Calculated properties

SevenNet-l3i5+D3(BJ) (machine-learned potential) gives AgScS2 (R3m) a formation energy of -1.33 eV per atom.

DFT (PBEsol) predicts that Sn2CGe (P3m1) has a volume of 21.7 Å³ per atom.

DFT (LDA) gives a two-dimensional (2D) nanosheet of SnO (uniaxial strain ε_xx = +1%, x ∥ shortest lattice vector) an ionization potential of 5.69 eV.

SevenNet-l3i5 (machine-learned potential) predicts that Ga2YLaO6 (P4/mmm) has a volume of 11.6 Å³ per atom.

When SiC (R3m) is measured, the volume is 10.33 Å³/atom (diffraction). DFT (PBEsol) predicts that SiC (P-6m2) has a volume of 8.9 Å³ per atom.

Measurements on unstrained CdAl2Se4 (I-4) find a band gap of 3.08 eV (13 K, optical energy gap). DFT (r2SCAN) predicts that CdAl2Se4 (Fd-3m) (on the lattice of CdCr2Se4) has a calculated band gap of 2.13 eV.

DFT (PBEsol) gives AgKBr2 (P-3m1) a hole mass (harmonic mean over directions) of 1.003 m_e.

rev-vdW-DF2 predicts that Ge3C2 (Imm2) has a volume of 14.2 Å³ per atom.

DFT (r2SCAN) predicts that InGaAlSb3 (P3m1) (remark: doubtful: the gap is so narrow that the bands may be inverted) has a hole mass (harmonic mean over directions) of 0.075 m_e.

r²SCANh predicts that SnZrPb2O6 (P4/mmm) has a calculated band gap of 3.58 eV.

DFT (r2SCAN) predicts that Cd4S2TeSe (P1) has a mean electron effective mass of 0.12 electron masses.

DFT (PBEsol) gives FeCoPt2 (Pmmm) a formation energy of -0.14 eV per atom.

DFT (r2SCAN) gives TaSi3C4 (P3m1) a calculated band gap of 0.00 eV.

DFT (r2SCAN) gives Ti2ZrBa3O9 (Cmm2) (ε_biax = +0.8% in the (100) plane) an energy relative to the unstrained cell of 1.361 meV/atom and a mean in-plane stress, positive in tension of 2.231 GPa.

r²SCAN+D3(BJ) predicts that Ga3InTe4 (P3m1) has a density of 5.473 g/cm³, a mean distance to the nearest neighbour of 2.614 Å, a lattice constant a of 4.128 Å, a lattice constant c of 17.16 Å and a mean distance from the Te site to its 3 nearest neighbours of 2.713 Å.

DFT (PBEsol) predicts that ilmenite NaSbO3 (R-3) has a mean electron effective mass of 0.39 electron masses.